Crystal	Space group	Theory	Remark	Result	expt.
Fe2Co4GaSi	R-3m	r2SCAN	-	highest magnetic moment on any atom 3.00 μ_B; magnetisation μ$_{0M}$ 1.44 T; absolute value of the spin polarization at E$_{F}$ 100 %; energy of the lowest non-ferromagnetic order relative to the ferromagnetic state 181 meV per magnetic atom	-
NaCuFe$_{2}$S$_{4}$	I$\bar{4}$2m	r2SCAN	-	highest magnetic moment on any atom 3.41 μ_B; magnetisation μ$_{0M}$ 0.00 T	-
KEuW$_{2}$O$_{6}$	Fm$\bar{3}$m	r2SCAN	-	highest magnetic moment on any atom 6.79 μ_B; magnetisation μ$_{0M}$ 0.65 T; absolute value of the spin polarization at E$_{F}$ 7 %; energy of the lowest non-ferromagnetic order relative to the ferromagnetic state 2 meV per magnetic atom	-
CuMgMn$_{3}$Ti$_{3}$O$_{12}$	P1	r2SCAN	the magnetic order is undecided	highest magnetic moment on any atom 4.00 μ_B; magnetisation μ$_{0M}$ 0.11 T; energy of the lowest non-ferromagnetic order relative to the ferromagnetic state -39 meV per magnetic atom	-
Fe(OH)2F	Cm	r2SCAN	-	highest magnetic moment on any atom 3.91 μ_B; magnetisation μ$_{0M}$ 0.00 T; energy of the lowest non-ferromagnetic order relative to the ferromagnetic state -62.6 meV per magnetic atom	-
AgMnF3	R3	r2SCAN	the magnetic order is undecided	highest magnetic moment on any atom 4.25 μ_B; magnetisation μ$_{0M}$ 0.43 T; energy of the lowest non-ferromagnetic order relative to the ferromagnetic state -11 meV per magnetic atom	-
FeTiO3	P-1	r2SCAN+U	-	highest magnetic moment on any atom 3.36 μ_B; energy of the lowest non-ferromagnetic order relative to the ferromagnetic state -5 meV per magnetic atom	FeTiO3 (ilmenite, R-3): ordered moment = 4 μB (for Fe)
La$_{3}$Mn$_{2}$As$_{2}$F$_{7}$	C2/m	r2SCAN+U	-	highest magnetic moment on any atom 4.34 μ_B; magnetisation μ$_{0M}$ 0.00 T; energy of the lowest non-ferromagnetic order relative to the ferromagnetic state -215 meV per magnetic atom	-
LiCo$_{2}$Sn	Fm$\bar{3}$m	r2SCAN	-	highest magnetic moment on any atom 1.61 μ_B; magnetisation μ$_{0M}$ 0.65 T	-
EuB2O3F2	P321	r2SCAN	the magnetic order is undecided	highest magnetic moment on any atom 6.82 μ_B; magnetisation μ$_{0M}$ 1.05 T; energy of the lowest non-ferromagnetic order relative to the ferromagnetic state 0.0 meV per magnetic atom	-
Li$_{3}$Eu$_{3}$SbAs$_{2}$	P$\bar{6}$2m	PBE	-	highest magnetic moment on any atom 6.81 μ_B; magnetisation μ$_{0M}$ 1.16 T; absolute value of the spin polarization at E$_{F}$ 100 %; energy of the lowest non-ferromagnetic order relative to the ferromagnetic state 17 meV per magnetic atom	-
TiICl2	C2/m	r2SCAN+U	the magnetic order is undecided	highest magnetic moment on any atom 0.84 μ_B; magnetisation μ$_{0M}$ 0.10 T	-
Cu$_{2}$IO$_{6}$	P4$_{2}$/mnm	r2SCAN+rVV10	-	highest magnetic moment on any atom 0.85 μ_B; magnetisation μ$_{0M}$ 0.00 T; absolute value of the spin polarization at E$_{F}$ 0.0 %; energy of the lowest non-ferromagnetic order relative to the ferromagnetic state -13 meV per magnetic atom	-
CaEuOTe	P4/nmm	r2SCAN	the magnetic order is undecided	highest magnetic moment on any atom 6.62 μ_B; magnetisation μ$_{0M}$ 0.85 T; absolute value of the spin polarization at E$_{F}$ 90 %; energy of the lowest non-ferromagnetic order relative to the ferromagnetic state 0.0 meV per magnetic atom	-
Fe$_{3}$Cr$_{8}$S$_{16}$	C2/m	r2SCAN	-	highest magnetic moment on any atom 3.66 μ_B; magnetisation μ$_{0M}$ 0.25 T; absolute value of the spin polarization at E$_{F}$ 100 %; energy of the lowest non-ferromagnetic order relative to the ferromagnetic state -82 meV per magnetic atom	-
cubic URu3C	Pm-3m	r2SCAN+rVV10	-	highest magnetic moment on any atom 1.72 μ_B; magnetisation μ$_{0M}$ 0.19 T; absolute value of the spin polarization at E$_{F}$ 40 %; energy of the lowest non-ferromagnetic order relative to the ferromagnetic state 96.4 meV per magnetic atom	-
CuMn$_{2}$O$_{4}$	C2/c	r2SCAN	-	highest magnetic moment on any atom 3.29 μ_B; magnetisation μ$_{0M}$ 0.00 T; energy of the lowest non-ferromagnetic order relative to the ferromagnetic state -9 meV per magnetic atom	-
RbCoCl$_{3}$	Pm$\bar{3}$m	r2SCAN+U	-	highest magnetic moment on any atom 2.65 μ_B; magnetisation μ$_{0M}$ 0.00 T; energy of the lowest non-ferromagnetic order relative to the ferromagnetic state -77 meV per magnetic atom	RbCoCl3 (P63/mmc): ordered moment = 3.19 μB (for Co, give or take 0.14, the moment's component along c, at 1.5 K, by neutron diffraction, on a powder)
Lu2ScGe2	P4/mbm	r2SCAN	-	highest magnetic moment on any atom 0.13 μ_B; magnetisation μ$_{0M}$ 0.05 T; absolute value of the spin polarization at E$_{F}$ 6 %	-
Ca2CrSbO6	P-31c	r2SCAN+U	-	highest magnetic moment on any atom 2.41 μ_B; magnetisation μ$_{0M}$ 0.00 T; energy of the lowest non-ferromagnetic order relative to the ferromagnetic state -4 meV per magnetic atom	Ca2CrSbO6 (P21/c): ordered moment = 2.564 μB (for Cr, 2 K, neutron powder diffraction), saturation moment per atom = 0.235 μB (polycrystal, 2 K, magnetization)
GdYB4C4	I422	r2SCAN	-	highest magnetic moment on any atom 6.96 μ_B; magnetisation μ$_{0M}$ 0.80 T; absolute value of the spin polarization at E$_{F}$ 6 %; energy of the lowest non-ferromagnetic order relative to the ferromagnetic state 1 meV per magnetic atom	-
MnPd$_{2}$F$_{6}$	Aea2	r2SCAN+U	-	highest magnetic moment on any atom 4.24 μ_B; magnetisation μ$_{0M}$ 0.00 T; energy of the lowest non-ferromagnetic order relative to the ferromagnetic state -71.1 meV per magnetic atom	-
NaCoAsO$_{4}$	R$\bar{3}$	r2SCAN	-	highest magnetic moment on any atom 2.57 μ_B; magnetisation μ$_{0M}$ 0.37 T; energy of the lowest non-ferromagnetic order relative to the ferromagnetic state 20 meV per magnetic atom	-
MnSnO$_{3}$(OH)	Cc	r2SCAN+rVV10	-	highest magnetic moment on any atom 3.21 μ_B; magnetisation μ$_{0M}$ 0.00 T; energy of the lowest non-ferromagnetic order relative to the ferromagnetic state -12.2 meV per magnetic atom	-
Rb$_{2}$OsTaO$_{6}$	Imma	r2SCAN	-	highest magnetic moment on any atom 1.27 μ_B; magnetisation μ$_{0M}$ 0.00 T; energy of the lowest non-ferromagnetic order relative to the ferromagnetic state -74 meV per magnetic atom	-
EuCuP	P63/mmc	r2SCAN	-	highest magnetic moment on any atom 6.79 μ_B; magnetisation μ$_{0M}$ 1.40 T; absolute value of the spin polarization at E$_{F}$ 96 %; energy of the lowest non-ferromagnetic order relative to the ferromagnetic state 37 meV per magnetic atom	-
Mn(OH)$_{3}$·H$_{2}$O	P2$_{1}$	r2SCAN+U+rVV10	-	highest magnetic moment on any atom 3.38 μ_B; magnetisation μ$_{0M}$ 0.64 T; energy of the lowest non-ferromagnetic order relative to the ferromagnetic state 1 meV per magnetic atom	-
Ce$_{3}$O$_{3}$Br$_{2}$	P4/nmm	r2SCAN+rVV10	-	highest magnetic moment on any atom 1.08 μ_B; magnetisation μ$_{0M}$ 0.28 T; energy of the lowest non-ferromagnetic order relative to the ferromagnetic state 0.0 meV per magnetic atom	-
VFeP2	Pmn21	r2SCAN	-	highest magnetic moment on any atom 1.98 μ_B; magnetisation μ$_{0M}$ 0.66 T; absolute value of the spin polarization at E$_{F}$ 27 %; energy of the lowest non-ferromagnetic order relative to the ferromagnetic state 44 meV per magnetic atom	-
MnSb$_{2}$	I2$_{1}$2$_{1}$2$_{1}$	r2SCAN+rVV10	-	highest magnetic moment on any atom 4.33 μ_B; magnetisation μ$_{0M}$ 0.00 T; energy of the lowest non-ferromagnetic order relative to the ferromagnetic state -51 meV per magnetic atom	MnSb2 (Pnnm): ordered moment = 2.7 μB (for Mn, 4 K, powder neutron diffraction)
U4BeSi3	Pm	r2SCAN	-	highest magnetic moment on any atom 1.18 μ_B; magnetisation μ$_{0M}$ 0.00 T; absolute value of the spin polarization at E$_{F}$ 0.0 %	-
Mn3CrO6	P1	r2SCAN+U	-	highest magnetic moment on any atom 3.84 μ_B; magnetisation μ$_{0M}$ 1.71 T; absolute value of the spin polarization at E$_{F}$ 100 %; energy of the lowest non-ferromagnetic order relative to the ferromagnetic state 7 meV per magnetic atom	-